Ti6MoFe (Pm-3) / r²SCAN / volume per atom: 15.5 A^3/atom
CrO2 (R3m, No. 160) / rev-vdW-DF2 / E_f: -1.92 eV/atom [lab value: CrO2 (P42/mnm): formation enthalpy -598 kJ/mol (298 K)]
isoferroplatinum (FePt3) / rSCAN (remark: not the ground state) / mean density of states in a window of roughly ±0.4 eV centred on EF: 0.658 states/eV per atom / degree of spin polarisation around EF: -26.78 % / maximum site-projected spin moment: 3.644 μ_B [lab value: ordered moment 3.3 μB (Cu3Au type, for Fe, atomically ordered, neutron diffraction)]
SrMgCoGa2 (P4/mmm, No. 123) / PBEsol / bulk modulus K: 66 GPa
CrCoCuIn (P4/mmm, No. 123), (2+2) SL / PBEsol / magnetization M: 0.88 Bohr magnetons per atom
HfTiBr3Cl3 (P-31m), 2 + 2 superlattice / r2SCAN+D3(BJ) / volume per atom: 27.7 A^3/atom
Y2Si3Ge3 (Amm2, No. 38), (1+1) SL / PET-OMAD-S (machine-learned potential) / ΘD (elastic): 408.4 K
SrLaNO (R3m, No. 160) / MACE-MPA-0+D3(BJ) (machine-learned potential) / isotropic shear modulus μ (Hill approximation): 59.03 GPa / polycrystalline Young's modulus (Hill): 147.4 GPa / elastic constant C11: 186.7 GPa / elastic constant C12: 58.16 GPa / elastic constant C13: 53.60 GPa / elastic constant C33: 177.0 GPa
RhAuCd4 (P4/mmm, No. 123) / HSE06 / calculated band gap Eg: 0.00 eV
NiZnGa (P4_2/mmc, No. 131) / PBEsol+DMFT / largest long-lived d-shell local moment in the paramagnetic state: 0.043 μ_B / largest instantaneous d-shell magnetic moment: 0.944 μ_B / quasiparticle mass enhancement: 1.131
Co4Ag2AlSn (P4/mmm, No. 123), (2+2) SL / LDA / mean density of states in a window of roughly ±0.4 eV centred on EF: 1.021 states/eV per atom / degree of spin polarisation around EF: -39.43 % / maximum site-projected spin moment: 0.766 μ_B / magnetocrystalline anisotropy energy (MAE, easy axis positive): -0.021 meV per atom / Ku: -0.268 MJ/m³ / orbital part of the moment on the most strongly magnetic element: 0.041 μ_B
ZrTiTe4 (C2/m, No. 12) / HSE06+D3(BJ) (remark: doubtful: it includes the strain energy of another functional's geometry) / E_f: -0.89 eV/atom
FrKAu2Te2 (P-3m1, No. 164) / PBEsol / E_f: -0.61 eV/atom
AgAuAl2S4 (P3m1, No. 156), (2+2) SL / r²SCAN / E_f: -0.78 eV/atom
TiCrMn (I4mm, No. 107) / HSE06 / ΘD (elastic): 607.1 K
Pd2Pt2SiGe (P3m1, No. 156), (2+2) SL / PET-OMat-S (machine-learned potential) / volume per atom: 15.8 A^3/atom
ScNbCN (P-6m2, No. 187), (2+2) SL / RPA@r2SCAN / E_f: -1.16 eV/atom
Nb2WAl (P4/mmm, No. 123) / PBEsol+DMFT / largest long-lived d-shell local moment in the paramagnetic state: 0.129 μ_B / largest instantaneous d-shell magnetic moment: 1.733 μ_B / quasiparticle mass enhancement: 1.089
Al2SeSBr2 (Pm, No. 6) / mTASK / median energy of optical excitations: 9.814 eV
Ni2CuSn (Amm2, No. 38) / LDA (remark: doubtful: it includes the strain energy of another functional's geometry) / E_f: -0.16 eV/atom
SiC (Cmmm, No. 65) / PBEsol / calculated band gap Eg: 0.00 eV [lab value: SiC (phase not stated): band gap 3.2 eV]
MgCrN2 (P63/mmc) / PET-OMat-S (machine-learned potential) / elastic constant C44: 175.5 GPa / maximum zone-centre phonon frequency ω_max of the modelled cell: 771.2 1/cm / isotropic Poisson ratio (VRH): 0.194 / longitudinal wave velocity of the polycrystalline aggregate: 9.846 km/s / transverse elastic wave velocity in the polycrystal: 6.066 km/s / ΘD (elastic): 971.7 K
SrCaGe2N2 (P2_1/m, No. 11), (2+2) SL / HSE06 / calculated band gap Eg: 0.00 eV
NaAgCdSeS (P3m1), 3 + 3 superlattice / PBEsol / E_f: -0.58 eV/atom
Ni3Sn (P63/mmc) / LAK / calculated band gap Eg: 0.00 eV [lab value: band gap 0 eV (a metal, no gap)]
K2AlRhSeS3 (Cm, No. 8), (2+2) SL / LDA (remark: doubtful: it includes the strain energy of another functional's geometry) / E_f: -1.17 eV/atom
LaAmI6 (P-6, No. 174), (1+1) SL / PBEsol / E_f: -1.58 eV/atom
Ta5Ru (Cmmm, No. 65) / PBEsol / bulk modulus K: 231 GPa
AgInSeS (Pm, No. 6), (1+1) SL / PBEsol / mean density of states in a window of roughly ±0.4 eV centred on EF: 0.179 states/eV per atom
delafossite AgInO2 / HSE06 / calculated band gap Eg: 1.64 eV [lab value: optical gap 1.9 eV (optical onset)]
Pt3Cu2 (R-3m, No. 166) / EAM (force field) / isotropic shear modulus μ (Hill approximation): 54.27 GPa / polycrystalline Young's modulus (Hill): 148.2 GPa / elastic constant C11: 283.6 GPa / elastic constant C12: 155.4 GPa / elastic constant C13: 128.7 GPa / elastic constant C33: 260.0 GPa
HfZrCu2Ga2 (P-6m2, No. 187), (2+2) SL / HSE06 / E_f: -0.44 eV/atom